DFT results

PBE gives CoAg (Amm2) a volume of 14.6 Å^3/atom.
PET-OMat-S (machine-learned potential) gives rutile FeF<sub>2</sub> a volume of 12.8 Å^3/atom. As measured, it has a volume of 12.16 Å³/atom (diffraction).